GW (G₀W₀@PBE) predicts that NbLiO2 in P63/mmc, No. 194 ((0001) plane strained biaxially by +1.5%) has a calculated lowest direct band-gap energy E_dir of 2.326 eV.
HSE06@PBE predicts that CdZn2SSe2 in I-4m2 (on the lattice of MgZn2SSe2) has a calculated lowest direct band-gap energy E_dir of 2.190 eV.
PBE0@PBE gives calcite-type CdCO3 a calculated lowest direct band-gap energy E_dir of 6.311 eV.
DFT-PBEsol gives GeO2 in P42/mnm, No. 136 (cell parameters taken from RuO2) a calculated lowest direct band-gap energy E_dir of 0.156 eV. Measurements on unstrained GeO2 (rutile, P42/mnm) find a band gap of 4.68 eV (10 K, optical absorption).
DFT (LDA) predicts that Zn2STe in R3m has a calculated lowest direct band-gap energy E_dir of 0.295 eV.
HSE06@PBE gives Ga2HgTe4 in I-4, No. 82 (cell parameters taken from HgIn2Te4) a calculated lowest direct band-gap energy E_dir of 1.228 eV.
DFT-PBEsol predicts that AlGa2N3 in I-4m2, No. 119 (cell parameters taken from In2AlN3) has a calculated lowest direct band-gap energy E_dir of 1.037 eV. Measurements on AlGa2N3 (alloy, P63mc) find a band gap of 4.09 eV (film, photoluminescence peak).
GW (G₀W₀@PBE) gives dolomite (MgCaC2O6) a calculated lowest direct band-gap energy E_dir of 8.981 eV.
HSE06@PBE predicts that zinc blende BeS in F-43m, No. 216 has a calculated lowest direct band-gap energy E_dir of 6.829 eV.
PBEsol+D3 predicts that hexagonal Li3P in P63/mmc, No. 194 ((0001) plane strained biaxially by +1%) has a calculated lowest direct band-gap energy E_dir of 2.032 eV.
revTPSS predicts that beta-Li3Sb (uniaxial strain ∥ [111]: -0.5%) has a calculated lowest direct band-gap energy E_dir of 2.795 eV. Measurements on Li3Sb (Fm-3m) find a smallest direct gap of 3.1 eV (film, optical).
B3LYP predicts that 2H-SnS2 ((0001) biaxial strain, ε_∥ = -1.5%, ε_⊥ = 0) has a calculated lowest direct band-gap energy E_dir of 3.119 eV. As measured, unstrained SnS2 (CdI2 type (C6), P-3m1) has a smallest direct gap of 2.88 eV (direct transition, optical absorption).
GW (G₀W₀@PBE) predicts that ordered AlP0.5Sb0.5 in P-4m2, No. 115 (uniaxial strain ∥ [100]: +1%) has a calculated lowest direct band-gap energy E_dir of 1.177 eV.
GW (G₀W₀@LDA) gives brucite MgH2O2 ((0001) biaxial strain, ε_∥ = +3%, ε_⊥ = 0) a calculated lowest direct band-gap energy E_dir of 7.243 eV.
DFT-HSE06 predicts that K2Pt in Fm-3m, No. 225 has a calculated lowest direct band-gap energy E_dir of 2.336 eV.
GW (G₀W₀@PBEsol) gives rock salt BaTe in Fm-3m, No. 225 a calculated lowest direct band-gap energy E_dir of 2.815 eV.